When Zn2HfPbO6 (space group R3, #146) is calculated with rSCAN, the average electron effective mass is 0.32 m_0. When MgZn2O3 (space group P3m1, #156) (16 GPa) is calculated with DFT-PBEsol, the theoretical min. direct gap is 1.366 eV. In experiments on MgZn2O3 (alloy, P63mc), the band gap is 3.99 eV (film, optical transmission). When Ca2CdH6 (space group I4/mmm, #139) is calculated with DFT-PBEsol, the density of states N(E) averaged over approximately E_F ± 0.2 eV is 0.022 states/eV per atom. When PdPt3Ge2Si2 (space group Pm, #6) is calculated with DFT-r2SCAN, the density of states N(E) averaged over approximately E_F ± 0.2 eV is 0.246 states/eV per atom. When Ti3Nb3Al2C4 (space group P-3m1, #164) is calculated with SevenNet-l3i5 (machine-learned potential), the average volume per atom is 13.2 A^3/atom. We ran DFT-PBE on Ba2ZrRuO6 (space group Fm-3m) (-2% biaxial strain in the (001) plane) and found that its average volume per atom is 13.7 A^3/atom. We ran DFT-PBE on RuRhAl2 (space group Fm-3m, #225) and found that its average volume per atom is 13.5 A^3/atom. When RuNiSi (space group F-43m, #216) is calculated with SevenNet-l3i5 (machine-learned potential), the isotropic shear modulus μ (Hill approximation) is 10.84 GPa, the Young's modulus (Voigt–Reuss–Hill average) is 32.17 GPa, the elastic constant C11 is 346.4 GPa, the elastic constant C12 is 311.2 GPa and the elastic constant C44 is 7.75 GPa. We ran DFT-PBE on TaNbP2 (space group Imm2) (+3% biaxial strain in the (001) plane) and found that its average volume per atom is 16.5 A^3/atom. We ran LAK on Nb5MoC3As3 (space group P3m1, #156) and found that its density of states N(E) averaged over approximately E_F ± 0.4 eV is 0.509 states/eV per atom. We ran EAM (force field) on FeCoNi (space group Imm2, #44) and found that its isotropic shear modulus μ (Hill approximation) is 54.38 GPa, its Young's modulus (Voigt–Reuss–Hill average) is 146.1 GPa, its ν_H is 0.343, its aggregate compressional wave velocity V_P is 5.157 km s⁻¹, its shear sound speed (polycrystalline) is 2.519 km s⁻¹ and its Debye temperature (elastic) is 376.5 K. Experiment gives FeCoNi (alloy, Fm-3m) a shear modulus of 65 GPa (isotropic average from single-crystal sound velocities), a Young's modulus of 174 GPa (isotropic average from single-crystal sound velocities) and a Poisson's ratio of 0.34 (isotropic average from single-crystal sound velocities). When La3Al3N2O6 (space group Cm, #8) is calculated with DFT-PBEsol, the cell length a is 12.15 Å, the unit-cell parameter b is 5.845 Å, the cell parameter along the c axis is 7.157 Å, the density ρ is 4.948 g cm⁻³, the mean NN distance is 1.914 Å and the lattice parameter β (conventional cell) is 124.8 degrees. We ran GFN1-xTB (tight binding) on ordered In0.6Al0.4As (space group R3m, #160) (+2% equibiaxial strain in (0001)) and found that its average volume per atom is 25.4 A^3/atom. When GaLuO3 (space group R3, #146) is calculated with PW91, the theoretical band gap E_g is 3.39 eV. We ran DFT-PBE on Ba2Mn3As2O2 (space group I-4m2, #119) (uniaxial [110] strain of -1%) and found that its density of states N(E) averaged over approximately E_F ± 0.2 eV is 0.385 states/eV per atom and its largest single-site spin moment (m_max) is 3.781 Bohr magnetons. We ran DFT-r2SCAN on Zr3Al3C5 (space group P6_3/mmc, #194) and found that its density of states N(E) averaged over approximately E_F ± 0.4 eV is 0.085 states/eV per atom. We ran DFT (LDA) on Fe5Ni3 (space group Cmmm, #65) (+2.4% equibiaxial strain in (100)) (remark: doubtful) and found that its d_max from Fe to its first coordination shell is 2.489 Å and its strain perpendicular to the (100) plane is -1.042 %. We ran DFT (LDA) on chalcopyrite ZnGeAs2 (space group I-42d) and found that its theoretical min. direct gap is 0.222 eV. Measurements on it find a band gap of 1.15 eV (chalcopyrite, at Γ). We ran DFT-r2SCAN on a 2D slab of GeBi2S4 (lattice fixed to that of GeBi2Se4) (remark: doubtful) and found that its WF is 6.38 eV. When half-Heusler HoAuSn (+3% equibiaxial strain in (001)) is calculated with DFT-PBEsol, the density ρ is 10.40 g cm⁻³, the mean NN distance is 2.923 Å, the smallest first-neighbour distance of tin is 2.923 Å, the d_max from Sn to its first coordination shell is 2.923 Å and the strain perpendicular to the (001) plane is -2.502 %. When ReRu3 (space group P6_3/mmc, #194) (+2.25% equibiaxial strain in (10-10)) is calculated with DFT-PBE, the theoretical band gap E_g is 0.00 eV. We ran DFT-PBE on ZrTiGeSi3 (space group C2, #5) (under biaxial strain of -3% in the (001) plane, other dimensions fixed) and found that its density of states N(E) averaged over approximately E_F ± 0.2 eV is 0.353 states/eV per atom, its strain energy per atom is 29.58 meV per atom and its mean biaxial stress (tension positive) is -10.73 GPa. When Au4Cu2Pd3Sb3 (space group P3m1) is calculated with MACE-MPA-0 (machine-learned potential), the formation energy from the elements is 0.06 eV per atom. When La2FeO4 (space group I4/mmm, #139) is calculated with AM05, the density of states N(E) averaged over approximately E_F ± 0.2 eV is 0.330 states/eV per atom, the spin polarisation near the Fermi level is -39.26 % and the largest single-site spin moment (m_max) is 2.670 Bohr magnetons. When Be3ZnO4 (space group I-42m, #121) (+1.5% equibiaxial strain in (001)) is calculated with DFT-PBEsol (remark: without LO-TO splitting), the highest phonon wavenumber at q = 0 (without LO–TO splitting) is 768 cm-1. We ran PET-MAD-S 1.6 (machine-learned potential) on defect chalcopyrite HgGa2Se4 (under biaxial strain of -3% in the (110) plane, other dimensions fixed) and found that its strain energy per atom is 14.23 meV per atom and its mean biaxial stress (tension positive) is -3.142 GPa. We ran SCAN on a 2D slab of ScBiSb2Se2Te4 (uniaxial Δa/a_0 = +3%, with a the shortest lattice vector) (remark: doubtful) and found that its ionization potential is 5.68 eV. We ran GFN1-xTB (tight binding) on SnSi2 (space group C2/m) and found that its average volume per atom is 24.9 A^3/atom. We ran DFT-PBE on KSbO3 (space group R-3) and found that its average volume per atom is 16.1 A^3/atom. As measured, it has a volume of 15.11 Å³/atom (diffraction). When Pt3PdGeSi3 (space group Pm, #6) is calculated with DFT-PBEsol, the average volume per atom is 15.2 A^3/atom. We ran DFT (LDA) on Nb4CN3 (space group Pm, #6) (under biaxial strain of -1.5% in the (100) plane, other dimensions fixed) and found that its density of states N(E) averaged over approximately E_F ± 0.2 eV is 0.436 states/eV per atom. When Rb2Mn8O17 (space group C2/m, #12) is calculated with PBE+U, the formation energy from the elements is -1.75 eV per atom.